{"formula": "KTaO3 (potassium tantalate)", "sg": "Pm-3m", "case": "(110) biaxial strain, ε = -1%", "xc": "HSEsol", "calculated direct band gap [eV]": 4.032, "measured": "unstrained KTaO3 (Pm-3m): smallest direct gap = 4.35 eV (single crystal, spectroscopic ellipsometry)"}
{"formula": "ZrB12 (zirconium dodecaboride)", "sg": "Fm-3m", "case": "(001) biaxial strain, ε = -1%", "xc": "DFT-r2SCAN", "density of states N(E) averaged over approximately EF ± 0.4 eV [states/eV per atom]": 0.095, "E_strain [meV atom⁻¹]": 2.653, "mean in-plane stress σ∥ (positive = tensile) [GPa]": -5.539}
{"formula": "MgGeO2", "sg": "Cm", "xc": "r2SCAN+rVV10", "remark": "doubtful", "hole effective mass (harmonic mean over directions) [m₀]": 1.834}
{"formula": "HfZr2Ag3 intermetallic", "sg": "I4/mmm", "xc": "DFT-r2SCAN", "density of states N(E) averaged over approximately EF ± 0.4 eV [states/eV per atom]": 0.958}